zircon-type HoVO4: calculated and measured properties

Band gap
- calculated, DFT (r2SCAN): 0.63 eV
- calculated, PBEsol+U+SOC: 3.15 eV
- lab: 3.79 eV (optical absorption)